First-principles data

formula, space group, case, theory, remark, result, lab value
CoF₇FeK₂, Imma, -, r²SCAN, -, maximum local spin moment 4.270 Bohr magnetons, -
Sr3CoPtO6, Cc, -, r²SCAN, -, maximum local spin moment 2.650 Bohr magnetons, -
Cr₂Se₄Zn, Fd3̄m, -, GGA-PBEsol, -, maximum local spin moment 2.788 Bohr magnetons, "ordered moment 3 μB (for Cr, 4.2 K)"
AlFe₂Mn, I4/mmm, -, LDA, -, maximum local spin moment 1.977 Bohr magnetons, -
SrMgFeF6, P-31c, -, r²SCAN, -, maximum local spin moment 3.700 Bohr magnetons, -
MgMnSc4Se8, F-43m, -, GGA-PBEsol, -, maximum local spin moment 4.067 Bohr magnetons, -
CoMgO₂, R3̄m, pressure: 4 GPa, HSE, -, maximum local spin moment 2.618 Bohr magnetons, -
F₆Mn₃NaO₂, P2₁/c, -, PBE+U, -, maximum local spin moment 4.040 Bohr magnetons, -
Cr₂O₄Sn, Ama2, -, PBE+U, -, maximum local spin moment 2.980 Bohr magnetons, -
CaMn₃O₁₂Si₄, Im3̄, -, PBE+U, -, maximum local spin moment 4.630 Bohr magnetons, -
stannite copper manganese tin sulfide, -, -, PBE+U, -, maximum local spin moment 4.393 Bohr magnetons, "ordered moment 4.28 μB (single crystal, for Mn, 2 K, single-crystal neutron diffraction)"
B₆LaV₁₂, R3̄m, -, GGA-PBE, -, maximum local spin moment 0.000 Bohr magnetons, -
Fe₂Hg₃Sn₂, Pnma, -, GGA-PBE, -, maximum local spin moment 2.600 Bohr magnetons, -
Fe2Mn3V4O18, P-1, -, r²SCAN, -, maximum local spin moment 3.960 Bohr magnetons, -
Ni₇Si₂V₆, Fd3̄m, -, GGA-PBE, -, maximum local spin moment 0.180 Bohr magnetons, -
gadolinium sesquioxide, P6/mmm, -, HSE, -, maximum local spin moment 6.849 Bohr magnetons, -
Gd2Ni4Si5, Cmcm, -, PBE+U, -, maximum local spin moment 6.990 Bohr magnetons, -
NiTa2O6, P-1, "+2% biaxial strain in the (001) plane, other dimensions held", GGA-PBEsol, -, maximum local spin moment 1.525 Bohr magnetons; energy relative to the unstrained structure 6.314 meV atom⁻¹; mean in-plane stress (negative in compression) 3.867 GPa, "unstrained NiTa2O6 (P42/mnm): ordered moment 1.6 μB (for Ni, 1.5 K, neutron powder diffraction)"
VMn6Sn6, P6/mmm, -, GGA-PBE, -, maximum local spin moment 2.370 Bohr magnetons, -
Fe₂O₅V, Cmcm, -, r²SCAN, -, maximum local spin moment 4.090 Bohr magnetons, -
CrO₃V, R3c, -, HSEsol, -, maximum local spin moment 2.394 Bohr magnetons, -
Ba₃Li₂O₁₃V₄, I4/mmm, -, PBE+U, -, maximum local spin moment 0.910 Bohr magnetons, -
FeO₇Rb₃Si₂, C2/c, -, PBE+U, -, maximum local spin moment 4.240 Bohr magnetons, -
Al₅CoCu₃, P2/m, pressure: 4 GPa, PW91, doubtful, maximum local spin moment 0.217 Bohr magnetons, -